formula & space group & system & functional & remark & volume [Å³/atom] & experimental value \\
\hline
TaCo & Pm-3m & - & HSE06 hybrid DFT & not the ground state & 14.6 & - \\
CH$_{3}$Cl & P2$_{1}$/c & pressure: 2 GPa & DFT-LDA & - & 9.2 & - \\
Ti$_{2}$SiWC$_{4}$ & P3m1 & - & DFT (PBEsol) & - & 12.2 & - \\
HfZrSi$_{2}$ & P4/mmm & [100] axis strained uniaxially by +1% & SevenNet-l3i5 (machine-learned potential) & - & 19.6 & - \\
W$_{3}$GaC$_{2}$ & P6$_{3}$/mmc & - & r2SCAN meta-GGA & - & 12.4 & - \\
BaRhBiO$_{6}$ & P-31c & - & DFT (PBEsol) & - & 16.2 & - \\
ZrB$_{12}$ (zirconium dodecaboride) & Fm-3m & - & r2SCAN+D3(BJ) & - & 7.7 & volume 7.81 Å³/atom (140 K, diffraction) \\
RbNdO$_{2}$ & R-3m & - & DFT (PBEsol) & - & 17.9 & volume 18.70 Å³/atom (diffraction) \\
Cs$_{2}$NaLi$_{2}$Br$_{5}$ & P-1 & - & DFT (PBEsol) & - & 33.0 & - \\
SrSnSe$_{2}$ & Cm & - & WC & - & 28.4 & - \\
VNbWRu$_{3}$ & P4mm & - & r2SCAN meta-GGA & - & 14.7 & - \\
Nb$_{5}$MoSn$_{2}$ & P-4m2 & (001)-plane biaxial strain: -1% & r2SCAN meta-GGA & - & 18.0 & - \\
BaAu & Pnma & - & r2SCAN meta-GGA & - & 33.4 & volume 32.83 Å³/atom (diffraction) \\
Sn$_{3}$Pb$_{3}$STe$_{5}$ & Cm & - & HSE06 hybrid DFT & - & 32.7 & - \\
LiAgTlAlS4 & I-4 & - & HSE06 hybrid DFT & - & 22.5 & - \\
BeLi$_{2}$F$_{4}$ & I-42m & - & r2SCAN meta-GGA & - & 9.9 & BeLi2F4 (R-3): volume 10.82 Å³/atom (diffraction) \\